DFT results

Formula	Symmetry	Case	Functional	Result	measured
Ni3Pb2S2	R-3m, rhombohedral	-	r2SCAN	volume 17.8 Å³ per atom	volume = 17.51 Å³/atom (diffraction)
ordered WSe0.5Te1.5	P3m1, trigonal	P3m1 order with 7% unlike pairs	HSE06	computed band gap 1.19 eV	-
Li5AgO2S	P4/mmm, tetragonal	-1.5% uniaxial strain along [100]	MACE-MPA-0 (machine-learned potential)	volume 13.8 Å³ per atom	-
BiSb3SeTe5	R3m, rhombohedral	-	PBE+D3(BJ)	lattice constant a 4.259 Å; lattice constant c 59.29 Å; density 6.907 g/cm³; mean distance to the nearest neighbour 3.025 Å; shortest distance from Te to its first shell of neighbours 2.999 Å; longest distance from Te to its first shell of neighbours 3.226 Å	-
chalcopyrite ZnSiAs2	I-42d	-3% biaxial strain in the (100) plane, other dimensions held	mBJ	hole mass (harmonic mean over directions) 0.244 m_e	-
BaTiO2S	P4/mmm, tetragonal	-	revPBE	computed band gap 0.67 eV	-
ordered Na0.75Li0.25S	P3m1, trigonal	+1% biaxial strain in the (0001) plane	PBEsol	strain normal to the (0001) plane -0.390 %	-
Pt3IrGe2Si2	Pm	+3% biaxial strain in the (010) plane, other dimensions held	PBEsol	computed band gap 0.00 eV	-